As measured, PtMo (Pmma) has a = 4.475, b = 2.729, c = 4.914 Å (on the paper's own axes). According to HSE06, AuCd-type PtMo has a lattice parameter a of 4.448 angstrom, a lattice constant b of 2.704 angstrom and a c-axis length of 4.959 angstrom.
In the lab, NiTa2O6 (P42/mnm) shows a = 4.71, c = 9.12 Å (tetragonal, FeTa2O6 type). According to r²SCAN+D4, tetragonal nickel tantalate (NiTa2O6) [#136] has a lattice parameter a of 4.718 angstrom and a c-axis length of 9.076 angstrom.
In the lab, PtAs2 (Pa-3) shows a volume of 17.70 Å³/atom (diffraction). According to r²SCAN0, sperrylite (platinum diarsenide) has a V/N of 17.6 Å³ per atom.
Measurements on EuTe (Fm-3m) find a volume of 35.68 Å³/atom (diffraction). At the rVV10 level, rock-salt europium telluride shows a V/N of 34.9 Å³ per atom.
Measurements on SrCO3 (Pnma) find a formation enthalpy of -1218.4 kJ/mol, or -2.5255 eV/atom (298 K). At the MS2 level, strontianite (strontium carbonate) [#62] shows an E_f of -2.32 eV per atom.
At the r2SCAN level, spinel-type potassium tetracyanomercurate shows a binding energy per atom relative to free atoms of 4.72 eV per atom.
As measured, GaSm4SbS9 (Aea2) has a volume of 22.52 Å³/atom (293 K, diffraction). According to vdW-DF2, orthorhombic GaSm4SbS9 [#41] has a V/N of 25.1 Å³ per atom.
When Na3Sb (P63/mmc) is measured, the band gap is 1.1 eV (α). According to r²SCAN+rVV10 with independent particles and HSE06's gap, where absorption reaches 1 per μm, hexagonal sodium antimonide [#194] (cell and ions relaxed in r2SCAN+rVV10) has a calculated optical band gap of 1.12 eV.
Experiment gives FeCl2 (R-3m) a volume of 21.91 Å³/atom (diffraction). According to r²SCAN+D4, lawrencite (FeCl2) [R-3m] has a V/N of 21.4 Å³ per atom.
As measured, CuAlSe2 (I-42d) has a band gap of 2.67 eV (chalcopyrite). At the HLE17 level, chalcopyrite copper aluminum diselenide [#122] (single point on the r2SCAN geometry) shows a calculated band gap Eg of 1.77 eV.
Measurements on Li2Te (Fm-3m) find a cohesive energy of 2.97 eV per atom (heats of formation). At the AFQMC level, antifluorite lithium telluride [#225] (single point on the r2SCAN geometry) shows a binding energy per atom relative to free atoms of 3.12 eV per atom.
At the HSE06 level, hexagonal In2SrAs2 [#194] shows a calculated band gap Eg of 0.19 eV.
When Y3Ga5O12 (Ia-3d) is measured, the band gap is 6.6 eV (garnet, 298 K). According to HSE06+D3, cubic yttrium gallium garnet (Y3Ga5O12) [#230] has a calculated band gap Eg of 5.52 eV.
When LiCl (Fm-3m) is measured, the volume is 17.00 Å³/atom (diffraction). At the revPBE+D3 level, rock-salt lithium chloride [#225] shows a V/N of 15.7 Å³ per atom.
In the lab, AgBr (Fm-3m) shows a formation enthalpy of -100.4 kJ/mol (bromargyrite, 298 K). At the vdW-DF3-opt2 level, rock-salt silver bromide [#225] shows an E_f of -0.31 eV per atom.
In the lab, NbInSr2O6 (P21/c) shows a = 5.735, b = 5.742 Å (neutron powder diffraction, on the paper's own axes). At the RPBE level, double perovskite NbInSr2O6 [#14] shows a lattice parameter a of 5.826 angstrom, a lattice constant b of 5.883 angstrom, a c-axis length of 10.118 angstrom and a β of 125.26 °.
Measurements on Mo2N (I41/amd) find a formation enthalpy of -69.61 kJ/mol (powder, 298 K, combustion calorimetry). According to vdW-DF2, β-dimolybdenum nitride has an E_f of -0.18 eV per atom.
In experiments on W (Im-3m), a = 3.165 Å (powder, X-ray diffraction standard value). At the MS2 level, tungsten (W) shows a lattice parameter a of 3.148 angstrom.
In the lab, Cd4As2Br3 (Pa-3) shows a volume of 27.95 Å³/atom (150 K, diffraction). At the PBEsol level, cubic Cd4As2Br3 [#205] shows a V/N of 27.9 Å³ per atom.
In experiments on AlAs (F-43m), the formation enthalpy is -27.8 kcal/mol (298 K). According to PBE, aluminum arsenide (AlAs) has an E_f of -0.49 eV per atom.
According to r²SCAN0, orthorhombic iron oxychloride (FeOCl) [#59] (remark: in its own antiferromagnetic order) has a net spin moment of 0.00 μB per atom.
In experiments on Cs3Bi2I6Cl3 (P-3m1), the band gap is 2.07 eV. According to HSEsol, Cs3Bi2I6Cl3 [P-3m1] has a calculated band gap Eg of 2.61 eV.
When NbCuCs2Se4 (Fddd) is measured, a = 5.804, b = 14.486, c = 25.418 Å (293 K, diffraction, on the paper's own axes). According to LAK, orthorhombic NbCuCs2Se4 [#70] has a lattice parameter a of 5.877 angstrom, a lattice constant b of 14.841 angstrom and a c-axis length of 25.747 angstrom.
According to optB88-vdW, B11 AuTi [#129] has an E_f of -0.46 eV per atom.
According to HSE06, cubic Sn3Ce [#221] has a net spin moment of 0.26 μB per atom.
According to r²SCAN+D4, tetragonal ZnEu2Ge2OS6 [#113] has an E_f of -1.44 eV per atom.
In the lab, SrMn2As2 (P-3m1) shows a = 4.296, c = 7.3 Å (trigonal CaAl2Si2-type, 300 K, hexagonal setting, powder XRD Rietveld). According to r2SCAN, SrMn2As2 [P-3m1] has a lattice parameter a of 4.293 angstrom and a c-axis length of 7.276 angstrom.
At the an optimally tuned hybrid with spin-orbit coupling level, triclinic SnAu2K2S4 [#2] (cell and ions relaxed in r2SCAN+rVV10) shows a calculated smallest direct band-gap energy Eg,dir of 3.48 eV.
As measured, Mn3Ge (D0_22, I4/mmm) has a saturation moment per atom of 0.23 μB (298 K, composition Mn3.4Ge). According to r²SCAN+rVV10, D019 Mn3Ge has a net spin moment of 0.64 μB per atom.
According to MS2, Na6Si3OS8 [P21/c] has an E_f of -1.29 eV per atom.
Measurements on SmScO3 (Pnma) find a = 5.758, b = 7.975, c = 5.531 Å (diffraction, on the paper's own axes). At the PBE level, orthorhombic samarium scandate (SmScO3) [#62] shows a lattice parameter a of 5.804 angstrom and a lattice constant b of 8.035 angstrom.
Experiment gives CdP4 (P21/c) a band gap of 0.91 eV. According to HSE06, monoclinic cadmium tetraphosphide (CdP4) [#14] has a calculated band gap Eg of 1.04 eV.